We ran PBEsol on MnZn (Pm3̄m, No. 221) and found that its volume is 12.7 Å³ per atom. Experimentally, it has a volume of 14.47 Å³/atom (diffraction).
We ran MACE-MPA-0 (machine-learned potential) on AgBiPI (R3m) and found that its volume is 28.2 Å³ per atom.